DFT results

TiN [Immm], under +1% of biaxial strain in the (110) plane by GGA-PBEsol -> cell length a 2.955 Å, b-axis length 3.002 Å, cell length c 4.246 Å
hexagonal Tl<sub>3</sub>Br<sub>2</sub>I [No. 187] by GGA-PBEsol -> cell length a 4.533 Å, cell length c 12.36 Å, volumetric mass density 6.793 g/cm3, mean nearest-neighbor separation 3.303 Å, minimum interatomic distance 3.275 Å
orthorhombic KCuZrS<sub>3</sub> [No. 63] by GGA-PBE -> cell length a 3.764 Å, b-axis length 14.32 Å, cell length c 9.821 Å [measured: a = 3.73, b = 13.915, c = 9.754 Å (single crystal, 113 K, single-crystal X-ray diffraction, on the paper's own axes)]
monoclinic ordered ZnS<sub>0.5</sub>Se<sub>0.25</sub>Te<sub>0.25</sub> [No. 6] by r²SCAN -> cell length a 6.547 Å, b-axis length 3.986 Å, cell length c 6.899 Å, volumetric mass density 4.909 g/cm3, mean nearest-neighbor separation 2.387 Å, Zn–neighbour distance averaged over the 4 closest atoms 2.449 Å
monoclinic ordered Ga<sub>0.25</sub>Al<sub>0.75</sub>P<sub>0.5</sub>As<sub>0.5</sub> [No. 6] by r²SCAN -> cell length a 6.820 Å, b-axis length 3.939 Å, cell length c 6.822 Å, β (conventional cell) 109.4 °
Ti2TaNbAl12 [Pmmm] by r²SCAN -> cell length a 3.824 Å, b-axis length 7.647 Å, cell length c 8.565 Å
WMoTe4 [P-3m1], V substituting for W, 1 in 6 by rev-vdW-DF2 -> cell length a 3.542 Å, cell length c 28.01 Å, average of the 6 shortest interatomic distances from the doping site 2.695 Å, ΔV<sub>atom</sub>/V<sub>atom</sub> -0.248 %
Pb2CdS2Se [P-3m1] by GGA-PBEsol -> cell length a 4.102 Å, cell length c 10.04 Å
rhombohedral ordered Hf<sub>0.25</sub>Ti<sub>0.75</sub>N [No. 166] by GGA-PBEsol -> cell length a 3.037 Å, cell length c 29.56 Å
phenacite-type Ge<sub>3</sub>N<sub>4</sub> by GGA-PBEsol -> cell length a 8.057 Å, cell length c 3.084 Å, volumetric mass density 5.247 g/cm3, mean nearest-neighbor separation 1.837 Å, minimum interatomic distance 1.835 Å [measured: a = 8.038, c = 3.074 Å (powder); Ge3N4 (rhombohedral, R-3): density = 5.25 g/cm³ (pycnometry)]
orthorhombic In<sub>2</sub>AlAs<sub>2</sub>Sb [No. 44] by r²SCAN -> cell length a 4.312 Å, b-axis length 4.344 Å, cell length c 18.37 Å, volumetric mass density 5.099 g/cm3, mean nearest-neighbor separation 2.606 Å, minimum interatomic distance 2.521 Å
orthorhombic PtCu<sub>2</sub> [No. 71] by GGA-PBE -> cell length a 2.729 Å, b-axis length 3.666 Å, cell length c 7.960 Å
monoclinic Hf<sub>3</sub>S<sub>4</sub>Se<sub>2</sub> [No. 8], Bi<sub>Se</sub> (site 2 of 2), 1/6 substitution by PBE+D3(BJ) -> cell length a 13.58 Å, b-axis length 3.604 Å, cell length c 8.732 Å, average of the 3 shortest interatomic distances from the doping site 3.030 Å, ΔV<sub>atom</sub>/V<sub>atom</sub> 1.490 %
monoclinic TiNb<sub>2</sub>Mo<sub>5</sub> [No. 8], biaxially strained by -2.4% in the ordered crystal's own (001) plane by GGA-PBE -> cell length a 9.360 Å, b-axis length 4.409 Å, cell length c 6.499 Å
orthorhombic InLiO [No. 65], biaxially strained by -0.8% in the ordered crystal's own (110) plane by DFT-LDA -> cell length a 4.112 Å, b-axis length 4.195 Å, cell length c 4.388 Å
tetragonal HfGeO<sub>4</sub> [No. 88] by GGA-PBEsol -> cell length a 4.843 Å, cell length c 10.44 Å [measured: a = 4.849 Å (scheelite, X-ray diffraction)]